DFT results

HSE gives Hg1 Mg1 Se3 Zn1 in P3m1 a lattice constant a of 4.207 Å, a lattice constant c of 10.29 Å, a density of 5.551 g/cm³ and a mean distance to the nearest neighbour of 2.539 Å.
r²SCAN gives ordered Sr<sub>0.5</sub>Ca<sub>0.5</sub>AgCuSi<sub>2</sub> in C222 (remark: doubtful: the k-mesh, or the interpolation on it, may be too coarse) a lattice constant a of 5.989 Å and a lattice constant c of 5.951 Å.
r²SCAN predicts that Zr2Si in I4/mcm has a lattice constant a of 6.635 Å, a lattice constant c of 5.290 Å, a density of 6.005 g/cm³, a mean distance to the nearest neighbour of 2.768 Å and a mean distance from Zr to its 15 nearest neighbours of 3.215 Å. Experimentally, Zr2Si (I4/mcm) has a = 6.604, c = 5.314 Å (powder, Debye-Scherrer X-ray diffraction) and a density of 6 g/cm³ (C16).
r²SCAN gives Au1 Ba1 O2 in C2/m a lattice constant a of 7.335 Å, a lattice constant b of 10.18 Å, a lattice constant c of 3.868 Å, a density of 8.424 g/cm³, a mean distance to the nearest neighbour of 2.193 Å and a β of the conventional cell of 90.19 °.